rubidium hydride (R3m)
functional: DFT-PBEsol
volume: 25.8 Å3/atom
measured: RbH (Fm-3m): volume 27.35 Å³/atom (298 K, diffraction)

BiCaO<sub>3</sub> (R3)
functional: SevenNet-l3i5+D3(BJ) (machine-learned potential)
volume: 14.9 Å3/atom

CdHg4Se2Te3 (R3m)
functional: GAM
formation enthalpy: -0.12 eV/atom

zirconium monosilicide (Cmcm)
functional: DFT-r2SCAN
DOS within ~0.4 eV of E<sub>F</sub>: 0.370 states/eV per atom

In<sub>2</sub>Ni (Fm-3m)
functional: SevenNet-l3i5 (machine-learned potential)
G<sub>H</sub>: 22.14 GPa
modulus of elasticity (Hill average): 60.59 GPa
C11: 114.2 GPa
C12: 57.85 GPa
C44: 18.82 GPa
Voigt-Reuss-Hill Poisson ratio ν<sub>VRH</sub>: 0.368

AlBAsSb (R3m)
functional: r2SCAN+rVV10
DOS within ~0.2 eV of E<sub>F</sub>: 0.161 states/eV per atom
mean Fermi velocity ⟨v<sub>F</sub>⟩: 4.099 10⁵ m/s

MgBe3C8 (Immm)
functional: r2SCAN+rVV10
max. Γ phonon freq. (computed cell): 2059 1/cm

MoV<sub>3</sub>Si<sub>2</sub> (Cmmm)
functional: DFT-HSE06
volume: 13.2 Å3/atom

Al<sub>5</sub>N<sub>2</sub>P<sub>2</sub>Sb (R3m), uniaxial strain ε = +1.5% along [11-20]
functional: PET-OMat-S (machine-learned potential)
volume: 17.6 Å3/atom

SnCl3Br (Pmn21), at 4.5 GPa
functional: HSE06+D3
longest Cl bond length in the first coordination shell: 2.280 Å
ΔV/V<sub>0</sub>: -29.43 %

silver gallium selenide (P-4m2)
functional: optB88-vdW
remark: doubtful: it includes the strain energy of another functional's geometry
formation enthalpy: -0.39 eV/atom
measured: AgGaSe2 (I-42d): formation enthalpy -239.4 kJ/mol (298 K, EMF)

SbAsSe3 (C2/m)
functional: rVV10
remark: doubtful: the gap is so narrow that the bands may be inverted
electron effective mass m*: 0.11 m0

Al<sub>3</sub>AgTi<sub>2</sub> (Cmmm), -1.5% (010) biaxial strain
functional: DFT-r2SCAN
volume: 15.7 Å3/atom

ZnCaO<sub>2</sub> (P-4m2)
functional: PET-MAD-S 1.6 (machine-learned potential)
remark: without LO-TO splitting
maximum zone-center phonon frequency (no LO-TO splitting): 494 1/cm

CaLa2SnO6 (R3)
functional: EV93
calculated lowest direct bandgap: 4.558 eV

ordered GaAs<sub>0.25</sub>Sb<sub>0.75</sub> (P-4m2)
functional: TM
volume: 26.7 Å3/atom

Al<sub>6</sub>PAs<sub>5</sub> (P-4m2), at 2 GPa
functional: GW (G₀W₀@r2SCAN)
calculated electronic band gap: 2.14 eV

AlCuCOCl<sub>4</sub> (P-1), uniaxial strain ε = +0.5% along [100]
functional: ωB97X
remark: doubtful: the cell may not be fully relaxed
calculated lowest direct bandgap: 10.82 eV

ordered Pb<sub>2</sub>ZnSe<sub>1.5</sub>Te<sub>1.5</sub> (Cm)
functional: DFT-HSE06
calculated lowest direct bandgap: 0.895 eV

BaAg2SnS4 (I222), -3.6% uniaxial strain along [010]
functional: DFT-PBEsol
remark: without LO-TO splitting
maximum zone-center phonon frequency (no LO-TO splitting): 346 1/cm

InCd<sub>2</sub>LiTe<sub>2</sub>Se<sub>2</sub> (Fmm2)
functional: DFT-PBEsol
volume: 29.9 Å3/atom

ZnRh<sub>2</sub>Sc<sub>3</sub> (P4/mmm)
functional: DFT-r2SCAN
volume: 17.2 Å3/atom

hafnium silicate (I4<sub>1</sub>/amd), uniaxial strain ε = -2% along [110]
functional: RS-DDH+SOC
calculated lowest direct bandgap: 8.643 eV

Al3Co2 (P-3m1)
functional: DFT-PBEsol
wavenumber of the lowest-lying optical phonon at the Brillouin zone centre (negative if imaginary): 203.6 1/cm

ordered In<sub>0.8</sub>Al<sub>0.2</sub>P<sub>0.8</sub>As<sub>0.2</sub> (Imm2)
functional: r2SCANh
volume: 25.0 Å3/atom

PdCaTe (F-43m)
functional: rVV10
remark: without LO-TO splitting
maximum zone-center phonon frequency (no LO-TO splitting): 179 1/cm

TiMg<sub>6</sub>O<sub>8</sub> (Fm-3m)
functional: DFT-HSE06
calculated lowest direct bandgap: 5.509 eV

ordered Sn<sub>0.25</sub>Ge<sub>0.5</sub>Si<sub>0.25</sub>Se<sub>2</sub> (P-4)
functional: PET-OMat-S (machine-learned potential)
wavenumber of the lowest-lying optical phonon at the Brillouin zone centre (negative if imaginary): 29.17 1/cm
directionally averaged lattice thermal conductivity κ<sub>L</sub> at 300 K: 1.348 W/mK
basal-plane (⊥ c) lattice thermal conductivity at T = 300 K: 1.374 W/mK
κ<sub>L</sub>,c(300 K): 1.296 W/mK
orientation-averaged phonon thermal conductivity at 300 K for isotopically pure material: 1.365 W/mK

Pt2AuMg3 (P4/mmm), at 3 GPa
functional: DFT (LDA)
DOS within ~0.2 eV of E<sub>F</sub>: 0.229 states/eV per atom

MgLiNaTe<sub>2</sub> (P3m1)
functional: DFT-r2SCAN
electron effective mass m*: 0.21 m0

AlIn<sub>2</sub>P<sub>2</sub>As (Cm)
functional: PET-OMat-S (machine-learned potential)
wavenumber of the lowest-lying optical phonon at the Brillouin zone centre (negative if imaginary): 60.67 1/cm
directionally averaged lattice thermal conductivity κ<sub>L</sub> at 300 K: 18.00 W/mK
orientation-averaged phonon thermal conductivity at 300 K for isotopically pure material: 18.04 W/mK

KMg2Cd2P3 (R-3m)
functional: MACE-MPA-0 (machine-learned potential)
formation enthalpy: -0.45 eV/atom